Compound, Space group, System, Functional, Mean atomic volume [Å³ per atom], measured
MnNi2Co3, #12, -, PBEsol, 10.5, -
Sr2Pd4As3Sb, #115, -, r2SCAN, 20.8, -
bcc molybdenum, -, -2.25% biaxial strain in the (111) plane, PET-MAD-S 1.6 (machine-learned potential), 15.4, unstrained Mo (Im-3m): volume = 15.57 Å³/atom (diffraction)
Pr2CuN3, Immm, -, r2SCAN, 13.8, -
IrPtSi2, #26, -, TM, 14.4, -
CrRh5, #123, -2.4% uniaxial strain along [100], PBEsol, 13.0, -
ScBi2Se4, #166, -, optB88-vdW, 27.7, -
Li8TeSe3O16, #3, -, PBEsol, 10.1, -
HfZr3Ti3Ga, P3m1, -, r2SCAN, 19.8, -
CaMg5As4, P-3m1, -, PBEsol, 22.0, -
WCu2Al, P4/mmm, -, AM05, 12.9, -
In2SnF6, #12, -, OFR2, 17.9, -
Ga2Al2B3As7, #160, at 15 GPa, r2SCAN, 16.6, -
ReIr3, #194, -, PBEsol, 14.1, -
MoZn, #139, +2% biaxial strain in the (100) plane, HSE06, 15.3, -
NaTiSe4, #14, +3% biaxial strain in the (010) plane, PBEsol, 24.4, unstrained NaTiSe4 (P21/c): volume = 23.86 Å³/atom (diffraction)